Calculated properties

* CoPt5 (10-10) surface (space group P-62m, hexagonal), 16.4 Å film: GGA-PBEsol total magnetic moment per atom 0.63 Bohr magnetons per atom
* Sr2CaIr (010) surface (space group Pnma, orthorhombic), 9.7 Å film: HSE06 hybrid DFT theoretical band gap 0.00 eV
* Ba2ZrCrO6 (space group Fm-3m), Nb substituting for Cr, 1 in 4: GGA-PBEsol DOS near EF (about ±0.4 eV) 0.246 states/eV per atom, spin polarization around the Fermi energy 99.99 %, total spin moment per cell 7 Bohr magnetons, maximum atom-resolved spin moment 1.943 Bohr magnetons
* WMoSe4 (space group R3m), neutral Se vacancy (site 1 of 4), 24-atom cell, from the pure elements: rVV10 ΔEf 2.90 eV
* Cd4ZnSSe4 (space group R3m): GGA-PBEsol arithmetic mean of the Voigt and Reuss shear moduli 17.41 GPa, E_Hill 47.28 GPa, C11 82.18 GPa, C12 42.39 GPa, C13 39.24 GPa
* MgPd6Ag5 (space group C2/m, monoclinic), neutral silver monovacancy (site 1 of 3), 36-atom cell: HSEsol DOS near EF (about ±0.4 eV) 0.294 states/eV per atom
* Ti4CuGaN2 (11-20) surface (space group P-6m2, hexagonal), 7.4 Å film: HSE06 hybrid DFT (remark: doubtful: it includes the strain energy of another functional's geometry) γ_surf 2.18 J m⁻²
* PtRu2NiGe4 (space group Pm, monoclinic), gold substitutional on ruthenium (site 1 of 2), 12.5% Au: r2SCAN meta-GGA unit-cell edge length a 5.573 angstrom, lattice parameter b 3.403 angstrom, c lattice constant 6.403 angstrom, average bond length at the dopant site (6 nearest neighbors) 2.647 angstrom, relative change in mean atomic volume 1.938 %
* 1T-NbS2, ruthenium substitutional on niobium, 1 in 9: rVV10 ΔE_sub 1.68 eV
* CuSbF6 (space group R-3, rhombohedral): r2SCAN meta-GGA unit-cell edge length a 5.292 angstrom, c lattice constant 14.20 angstrom; vs expt.: a = 5.304, c = 14.53 Å (single crystal, single-crystal XRD)
* Fe2Co4Pd3Pt3 (space group Cm, monoclinic): GGA-PBEsol atomic volume 13.1 Å3/atom
* CrPd3Cu3 (0001) surface (space group P63/m, hexagonal), 11.0 Å film: r2SCAN meta-GGA (remark: not the ground state) theoretical band gap 0.00 eV
* ZrPtPd2 (001) surface (space group Cmcm, orthorhombic), 4.6 Å film: PET-MAD-S 1.6 (machine-learned potential) γ_surf 1.75 J m⁻²
* Ti2GeN (space group P63/mmc, hexagonal): HSEsol DOS near EF (about ±0.4 eV) 0.378 states/eV per atom
* Ga2S2Te (space group I41md, tetragonal), arsenic substitutional on tellurium, 1 in 6: PBEsol+D3(BJ) theoretical largest spacing between adjacent energy levels near the Fermi level 1.276 eV, theoretical ε(lowest unoccupied) − ε(highest occupied) 0.474 eV
* Cr2CuN (space group Pmmn): r2SCAN meta-GGA (remark: doubtful: the average over energy may be far from the value at the Fermi level itself, and can even change the other way) DOS near EF (about ±0.4 eV) 0.754 states/eV per atom
* Zn3In (space group Cmcm), (010) surface, 12.6 Å film: HSE06 hybrid DFT theoretical band gap 0.00 eV
* Be2BO3F (space group R-3c, rhombohedral), silicon substitutional on boron, 1 in 6: GGA-PBEsol total spin moment per cell 1 Bohr magnetons, maximum atom-resolved spin moment 0.133 Bohr magnetons
* HfPtNiIn, film with its surfaces parallel to the (110) planes, about 9 Å thick, with Cd for the outermost In: rMS-RPBEl electron work function 4.07 eV
* Sr2Ni3 (space group P-3m1), (10-10) surface, 10.5 Å film: HSE03 (remark: doubtful: the cells may be in different spin or electronic states, so their differences needn't come from the stated change) electron work function 2.86 eV
* kotulskite (PdTe) (space group P63/mmc), Na substituting for Pd, 1 in 16: HSE12s DOS near EF (about ±0.4 eV) 0.425 states/eV per atom
* Sr2As (space group I4/mmm), neutral As interstitial, 30-atom cell, As-rich: PET-OMat-S (machine-learned potential) ΔEf -0.91 eV
* TaNb5W4Mo4 (space group Amm2): HSE06 hybrid DFT formation energy from the elements -0.06 eV per atom
* ZrMo2B4 (space group C2/m, monoclinic): r2SCAN meta-GGA unit-cell edge length a 4.542 angstrom, lattice parameter b 13.93 angstrom, c lattice constant 3.132 angstrom
* ScIn2AlGaN5 (space group Cm): GGA-PBEsol bulk modulus K 157 GPa
* Fe3CoNi (space group P4mm), (110) surface, 6.9 Å film: HSE06 hybrid DFT DOS near EF (about ±0.2 eV) 0.307 states/eV per atom, spin polarization around the Fermi energy -43.06 %, maximum atom-resolved spin moment 3.330 Bohr magnetons
* Na6AsBi (11-20) surface (space group P-6m2, hexagonal), 5.2 Å film: HISS ionization potential (IP) 3.08 eV
* AuAg5 (10-10) surface (space group P-62m, hexagonal), 12.9 Å film: r2SCAN meta-GGA theoretical band gap 0.00 eV
* RbSmSe2 (space group R-3m, rhombohedral): BEEF-vdW (remark: doubtful: it includes the strain energy of another functional's geometry) formation energy from the elements -1.57 eV per atom
* HfSc5Au8 (space group Cmmm, orthorhombic): PET-OMAD-S (machine-learned potential) arithmetic mean of the Voigt and Reuss shear moduli 46.09 GPa, E_Hill 120.9 GPa, maximum phonon frequency at Γ (simulation cell) 224.3 1/cm, enthalpy of mixing ΔH_mix from the I4/mmm end members Sc3Au4 and Hf3Au4 17.42 meV atom⁻¹, νH 0.312, longitudinal acoustic velocity (polycrystalline average) 3.667 km s⁻¹
* GeSbTe3 (space group P21/m, monoclinic): MS-B86bl theoretical band gap 0.00 eV
* HfRuPdGa (100) surface (space group I-4m2, tetragonal), 8.4 Å film: optB88-vdW DOS near EF (about ±0.2 eV) 0.560 states/eV per atom